Simulation summary

Y8SbTe4Se3 (R-3m), neutral C interstitial, 32-atom cell | r2SCAN | max. displacement of host atoms 0.385 angstrom
monoclinic MoZrSe4 (Cm), freestanding sheet, 1 monolayer | r2SCAN (remark: doubtful: it includes the strain energy of another functional's geometry) | ΔH_f -1.00 eV per atom
orthorhombic CuRu4Ta3 (Pmmm), neutral vacancy on the ruthenium sublattice (next to 6 Ru and 8 Ta), 32-atom supercell | PBEsol | density of states within about 0.4 eV of the Fermi energy 0.451 states/eV per atom
IrRhZnAl (F-43m), Ni substituting for Rh, 1 in 8 | r2SCAN | density of states within about 0.4 eV of the Fermi energy 0.261 states/eV per atom
hexagonal VCsCl3 (P63/mmc) | PBEsol (remark: not the ground state) | cell volume per atom 25.8 A^3/atom; vs measured: volume = 27.28 Å³/atom (diffraction)
Mn2PtNi9 (Cmmm), neutral N interstitial, 24-atom cell | PBEsol | density of states within about 0.4 eV of the Fermi energy 1.281 states/eV per atom | DOS spin polarization near E_F -11.18 % | net μ_spin per cell 19.95 Bohr magnetons | highest spin moment of any atom 3.072 Bohr magnetons
monoclinic PtNiLa2O6 (C2/m) | HSE06 (remark: not the ground state) | a-axis lattice constant 9.723 angstrom | unit-cell parameter b 5.510 angstrom | c-axis length 5.646 angstrom
tetragonal WTaGe2Si2 (P4/mmm) | r2SCAN | a-axis lattice constant 3.287 angstrom | c-axis length 8.164 angstrom
Pb4CdS3Se2 (R3m) | HISS | calculated bandgap 1.15 eV
monoclinic Ti3SiO8 (Cm), neutral vacancy on the titanium sublattice (4-fold site), 36-atom supercell | HSE06 | calculated max. energy gap near E_F 2.280 eV | calculated energy separation between the highest filled and lowest empty states 1.682 eV | net μ_spin per cell 4 Bohr magnetons | highest spin moment of any atom 1.348 Bohr magnetons
monoclinic Rh3Ir2 (P21/m), (010) face, 5.7 Å thick | r2SCAN+SOC (remark: doubtful: it includes the strain energy of another functional's geometry) | γ_surf 2.83 J/m^2
tetragonal InNbMg2 (P4/mmm) | AM05 | density of states within about 0.4 eV of the Fermi energy 0.433 states/eV per atom
monoclinic LaCN2F (P21/m), (110) face, 12.6 Å thick | r2SCAN+rVV10 (remark: doubtful: the cell isn't fully relaxed) | γ_surf 0.74 J/m^2
monoclinic Sn5Mg3O8 (Pm), neutral vacancy on the tin sublattice (site 5 of 5), 32-atom supercell | HSE12 (remark: doubtful) | calculated max. energy gap near E_F 0.784 eV
tetragonal SnGa7Ba2 (P-4m2), neutral native gallium interstitial, 30-atom supercell | HSE06 | density of states within about 0.4 eV of the Fermi energy 0.234 states/eV per atom
tetragonal SnAg3Ba (I4mm) | r2SCAN | ΔH_f -0.29 eV per atom
stannite Cu2ZnSiTe4 (I-42m), V substituting for Zn, 1 in 5 | r2SCAN | ΔE_sub 0.90 eV
rhombohedral NbAlC2 (R-3m) | LDA | density of states within about 0.2 eV of the Fermi energy 0.194 states/eV per atom | Fermi-surface average of v_F 6.606 10⁵ m/s
orthorhombic AlSiP3 (Pnma), (001) face, 12.1 Å thick | r2SCAN+D3(BJ) | ionization energy 5.33 eV
rhombohedral Ga2InRhSc4 (R-3m), (11-20) face, 9.5 Å thick | r2SCAN | density of states within about 0.2 eV of the Fermi energy 0.679 states/eV per atom
orthorhombic AlAg4Au (Cmmm), (100) face, 7.8 Å thick | PET-OMat-S (machine-learned potential) | γ_surf 0.91 J/m^2
cubic Ga2Sc6N (Fm-3m), germanium replacing gallium, on 1 of 8 sublattice sites | N12 | density of states within about 0.4 eV of the Fermi energy 0.873 states/eV per atom
tetragonal Zn5CuNi2 (I4/mmm), lithium replacing copper, on 1 of 4 sublattice sites | AM05 | density of states within about 0.4 eV of the Fermi energy 0.403 states/eV per atom
tetragonal Sn4GaMg3Sr2 (P-4m2), neutral antisite gallium on the tin sublattice (site 2 of 3), 30-atom supercell, elemental reference states | LDA (remark: doubtful: it includes the strain energy of another functional's geometry) | E_form 0.38 eV
Ti4CoAg (P4/mmm) | EAM (force field) | softest optical mode frequency at q = 0 (negative if unstable) 77.70 cm-1
orthorhombic Cd2MgS3 (Cmc21), (100) face, 18.4 Å thick | HSE06 | ionization energy 6.95 eV
hexagonal Co4NbTa (P-6m2) | TASK | density of states within about 0.4 eV of the Fermi energy 1.045 states/eV per atom | DOS spin polarization near E_F -34.17 % | highest spin moment of any atom 1.820 Bohr magnetons
tetragonal Li4SSe (P4/mmm) | PBEsol | cell volume per atom 16.6 A^3/atom
monoclinic Al5AgTi (Cm) | r2SCAN+rVV10 | density of states within about 0.4 eV of the Fermi energy 0.437 states/eV per atom
monoclinic Sn3Al2Ba3 (P21/m), neutral vacancy on the barium sublattice (12-fold site), 32-atom supercell | HSE06 | calculated energy separation between the highest filled and lowest empty states 0.000 eV | net μ_spin per cell 0.000 Bohr magnetons | highest spin moment of any atom 0.009 Bohr magnetons
orthorhombic Au3ZnPt4 (Fmm2) | PBEsol | longitudinal wave velocity of the polycrystalline aggregate 3.790 km/s | S-wave velocity of the polycrystalline material 1.521 km/s | elastic-constant Debye temperature T_D 205.4 K
Ta4AlSi (P4/mcc) | r2SCAN+rVV10 | density of states within about 0.4 eV of the Fermi energy 0.549 states/eV per atom